monoclinic VO₂F (vanadium dioxide fluoride) (Cc); r2SCAN; modulus of rigidity (G) 29 GPa; Young's modulus of elasticity 68 GPa
monoclinic NbTlO₂F₂ (Pc); HSE06; computed band-gap energy 4.16 eV
monoclinic RhSm₂Ca₅ (C2/m), wavelength: 633, thickness: 10; PBEsol; CIE b* 7; chroma C* 7; α_sol (flat surface) 40 %; luminous transmittance in daylight (10 nm film) 45 %; energy width of the hyperbolic regime 0.00 eV; ΔR between polarizations at 633 nm 7 points
monoclinic SnNa₃Cl₇ (Cm); DD-r2SCANH with spin-orbit coupling; computed band-gap energy 6.09 eV
tetragonal PdCu₃O₄ (P4₂/m), temperature: 300; Boltzmann equation in PET-MAD, on a structure that the potential relaxed and DFT didn't; MLIP-BTE ⟨κ_lat⟩ at 300 K 8.95 W/m·K; κL along the highest-κL direction (BTE, MLIP, 300 K) 9.13 W/m·K; MLIP-BTE phonon thermal conductivity at 300 K, minimised over all directions 8.61 W/m·K; κL,max/κL,min at 300 K (MLIP, BTE) 1.06; isotropic average of κl at 300 K in the absence of isotopic disorder (MLFF-based Boltzmann transport calculation) 9.06 W/m·K; mean relative phonon linewidth at 300 K (BTE, machine-learning potential) 1.98 %
orthorhombic SrMgTe₂O₆ (Pnma); r2SCAN; electronic part of the relative permittivity at the r²SCAN level 3.20
orthorhombic Ti₇GeO₁₆ (Pmmm); HSE06; computed band-gap energy 3.25 eV
triclinic Th₄LuLa₂N₇ (P1); r2SCAN, for the best-conducting or the mean polarisation; energy of the lowest-lying plasmon mode for the most conducting or the mean polarization 2.02 eV
rhombohedral NaBiS₂ (sodium bismuth disulfide) (R3̄m); HSE06; computed minimum direct band gap 2.25 eV; computed band gap in the presence of spin-orbit coupling 1.49 eV; vs experiment: NaBiS2 (alloy, Fm-3m): band gap 1.4 eV (nanostructure, optical absorption)
monoclinic Y₂Ca₂NaAsS₄ (C2/m); r2SCAN+rVV10; mass density 3.49 g/cm^3; formation energy with respect to competing phases 52 meV atom⁻¹; cohesive energy Ec 5.13 eV atom⁻¹
tetragonal Co₃Fe₂ (I4/mmm); phonons alone in PBEsol, with the spins held in order, at 300 K; intrinsic (phonon-limited) resistivity ρ at 300 K 2.48 micro-ohm cm; electron mean free path due to electron-phonon scattering at 300 K 60.5 nm
rhombohedral CuGe₃Si (R3̄m); r2SCAN; mass density 5.22 g/cm^3; formation energy with respect to competing phases 30 meV atom⁻¹; cohesive energy Ec 4.02 eV atom⁻¹; density of states at the Fermi level 0.08 per eV per atom
hexagonal Ga₇La₈Si₉ (P6̄m2); r2SCAN+rVV10; volume 22.1 Å^3/atom
Mo3Re2Tc3 (R32); r2SCAN; bulk modulus B 316 GPa
monoclinic WThLi₂N₄ (Pc); r2SCAN; net magnetization 0.00 μB/atom
rhombohedral SnGa₂Se₃ (R3m); r2SCAN+rVV10; volume 27.0 Å^3/atom